First-principles data

With GGA-PBEsol, we obtain for Mg3Zn2Te5 (space group I-4m2) (remark: without LO-TO splitting) a top zone-centre optical mode of 294 cm⁻¹.
Calculations on MgZnPb2As4 (space group I-4) (+2.4% uniaxial strain along [100], other dimensions held) with r²SCAN (remark: without LO-TO splitting) yield a top zone-centre optical mode of 288 cm⁻¹.
With PET-OMat-S (machine-learned potential), we obtain for tantalum monoarsenide (TaAs) (space group I41md) (remark: without LO-TO splitting) a top zone-centre optical mode of 254 cm⁻¹. Experimentally, TaAs (I41md) has a highest zone-centre phonon of 260.9 cm⁻¹ (non-centrosymmetric body-centred tetragonal, single crystal, 300 K, polarized Raman scattering).
Calculations on caesium niobate (CsNbO3) (space group R3m) (on the lattice of TlNbO3) with GGA-PBEsol (remark: without LO-TO splitting) yield a top zone-centre optical mode of 565 cm⁻¹.
With r2SCAN+D3(BJ), we obtain for C2Cl4S2 (space group P21/c) (remark: without LO-TO splitting) a top zone-centre optical mode of 835 cm⁻¹.
Calculations on Ta6AgPd3 (space group Amm2) (on the lattice of Ta6AgAu3) with GGA-PBEsol (remark: without LO-TO splitting) yield a top zone-centre optical mode of 175 cm⁻¹.
With GGA-PBEsol, we obtain for Nb2AsP (space group Pmc21) (remark: without LO-TO splitting) a top zone-centre optical mode of 371 cm⁻¹.
Calculations on Na3Sr3P2Sb (space group P-62m) with vdW-DF2 (remark: without LO-TO splitting) yield a top zone-centre optical mode of 211 cm⁻¹.
With PET-OMAD-S (machine-learned potential), we obtain for Ta4Au (space group Fmmm) (-1% biaxial strain in the (010) plane) (remark: without LO-TO splitting) a top zone-centre optical mode of 165 cm⁻¹.
Calculations on ZrS2 (space group R-3m) with HSE06+D3(BJ) (remark: without LO-TO splitting) yield a top zone-centre optical mode of 339 cm⁻¹. Measurements on ZrS2 (1T trigonal, P-3m1) find a highest zone-centre phonon of 334 cm⁻¹ (300 K, micro-Raman spectroscopy).
With GGA-PBEsol, we obtain for AgLa3Y2 (space group P4/mmm) (remark: without LO-TO splitting) a top zone-centre optical mode of 112 cm⁻¹.
With r²SCAN, we obtain for LaCoPoO6 (space group P312) (remark: without LO-TO splitting) a top zone-centre optical mode of 657 cm⁻¹.
Calculations on NbPd2 (space group Immm) with HSE (remark: without LO-TO splitting) yield a top zone-centre optical mode of 199 cm⁻¹.
With GGA-PBEsol, we obtain for LiNbO3-type zinc tin trioxide (+2% biaxial strain in the (11-20) plane) (remark: without LO-TO splitting) a top zone-centre optical mode of 649 cm⁻¹.
Calculations on Ga3Al2BN6 (space group P3m1) with r²SCAN (remark: without LO-TO splitting) yield a top zone-centre optical mode of 1136 cm⁻¹.
Calculations on In2Al3As3P2 (space group Imm2) with GGA-PBEsol (remark: without LO-TO splitting) yield a top zone-centre optical mode of 409 cm⁻¹.
Calculations on Cu3AsSe4 (space group I-42m) (+1.6% uniaxial strain along [001], other dimensions held) with PET-OMAD-S (machine-learned potential) (remark: without LO-TO splitting) yield a top zone-centre optical mode of 219 cm⁻¹.
Calculations on vanadium(II) oxide (VO) (space group P4/nmm) (+2.25% shear strain between [100] and [001]) with HSEsol (remark: without LO-TO splitting) yield a top zone-centre optical mode of 540 cm⁻¹.
With optPBE-vdW, we obtain for SnPb5Te6 (space group P-31m) (remark: without LO-TO splitting) a top zone-centre optical mode of 104 cm⁻¹.
Calculations on Heusler ZrPd2In with GGA-PBEsol (remark: without LO-TO splitting) yield a top zone-centre optical mode of 168 cm⁻¹.
With r²SCAN, we obtain for scheelite lutetium vanadate (+2.4% biaxial strain in the (110) plane) (remark: without LO-TO splitting) a top zone-centre optical mode of 844 cm⁻¹. Experiment gives unstrained LuVO4 (I41/a) a highest zone-centre phonon of 830 cm⁻¹ (Raman).
With PET-MAD-S 1.6 (machine-learned potential), we obtain for TiAlC (space group P4/nmm) (remark: without LO-TO splitting) a top zone-centre optical mode of 766 cm⁻¹.
With r²SCAN, we obtain for AuCu2AsTe4 (space group I-42m) (remark: without LO-TO splitting) a top zone-centre optical mode of 191 cm⁻¹.
Calculations on CsKLi4AsP (space group Pmm2) with r²SCAN (remark: without LO-TO splitting) yield a top zone-centre optical mode of 462 cm⁻¹.